DFT results

When the PdNiGe (001) surface (P4/nmm) (thickness t = 18.6 Å) is calculated with r2SCAN, the DOS near EF (about ±0.2 eV) is 0.170 states/eV per atom. We ran PBE on the (001) surface of MnP-type NiSi (Pnma) (11.0 Å film) (remark: doubtful: it includes the strain energy of another functional's geometry) and found that its γ_surf is 1.87 J/m². We ran PBEsol on the (010) surface of Ta3CN2 (Amm2) (9.2 Å film) and found that its average nearest-neighbor distance is 2.045 Å, its film thickness measured between the outermost atomic centers is 8.179 Å and its separation of the closest pair of atoms is 1.978 Å. We ran HSE06@PBE on the (010) surface of Ga3AlP2As2 (Cm) (9.9 Å film) and found that its calculated Eg is 1.55 eV. We ran LDA on the (110) surface of chalcopyrite CuGaSe2 (I-42d) (5.9 Å film) (remark: doubtful: it includes the strain energy of another functional's geometry) and found that its γ_surf is 0.60 J/m². Measurements on MoSe2 (P63/mmc) find a bulk modulus of 45.7 GPa. We ran GFN1-xTB (tight binding) on 3R-MoSe2 (R3m) (remark: doubtful: it relaxed to a cell whose proportions differ from the given one's by over 8%) and found that its bulk modulus B is 44 GPa. When Ti4NiAl11 (P4mm) is calculated with PBE, the DOS near EF (about ±0.4 eV) is 0.521 states/eV per atom, the spin polarization near EF is -2.43 % and the maximum spin magnetic moment on a single atom is 0.318 μB. As measured, MgTa2O6 (P42/mnm) has a band gap of 4.28 eV (absorption edge in optical transmission). When trirutile MgTa2O6 is calculated with PBE0@PBE, the calculated maximum gap around the Fermi energy is 5.436 eV and the calculated HOMO-LUMO gap is 5.436 eV. When Heusler VCo2Sn is calculated with r2SCAN, the DOS near EF (about ±0.2 eV) is 0.811 states/eV per atom, the mean magnitude of the group velocity on the Fermi surface is 1.729 10⁵ m/s, the spin polarization near EF is 100 % and the maximum spin magnetic moment on a single atom is 1.189 μB. When Hf3TiS8 (P2/m) is calculated with PET-MAD-S 1.6+D3(BJ) (machine-learned potential), the bulk modulus B is 39 GPa. We ran PBE on the MoCoSi (001) surface (Pnma) (thickness t = 10.4 Å) and found that its γ_surf is 2.87 J/m². When the tetragonal MoO2 (001) surface (thickness t = 4.7 Å) is calculated with PBEsol, the calculated Eg is 0.00 eV.